β-AgGaO2: calculated and measured properties

Band gap. Calculations give 0.33 eV with optB86b-vdW, 0.65 eV with rSCAN, 0.23 eV with GGA-PBEsol, 1.86 eV with HSE, 1.85 eV with mBJ, 0.23 eV with DFT-LDA, 0.31 eV with TM, 0.73 eV with MN15-L, 0.57 eV with SCAN+rVV10, 1.62 eV with PBEsol with ACBN0's U's, 0.47 eV with vdW-DF, 0.72 eV with r²SCAN, 0.59 eV with r2SCAN+rVV10+SOC and 0.28 eV with GGA-PBE. Experiment gives 2.1 eV (β), 2.18 eV (β, cristobalite structure) and 2.2 eV (powder).

Volume. Calculations give 13.58 Å³/atom with PET-MAD-S 1.6 (machine-learned potential), 13.56 Å³/atom with r2SCANh, 13.4 Å³/atom with r2SCAN+rVV10, 14.2 Å³/atom with SevenNet-0 (machine-learned potential), 13.81 Å³/atom with HSE, 13.63 Å³/atom with r²SCAN, 14.22 Å³/atom with PET-OMat-S (machine-learned potential), 13.42 Å³/atom with GGA-PBEsol and 14.21 Å³/atom with GGA-PBE. Experiment gives 13.59 Å³/atom (293 K, diffraction).